First-principles data

When tetragonal Ba1 Bi1 H1 Mg1 (space group P4/nmm) is calculated with r2SCAN, the volume is 26.7 A^3/atom.

We ran r2SCAN on Er2O2Se (space group P-3m1) (remark: doubtful: the cell isn't fully relaxed) and found that its volume is 16.9 A^3/atom. Experimentally, Er2O2Se (P-3m1) has a volume of 16.79 Å³/atom (diffraction).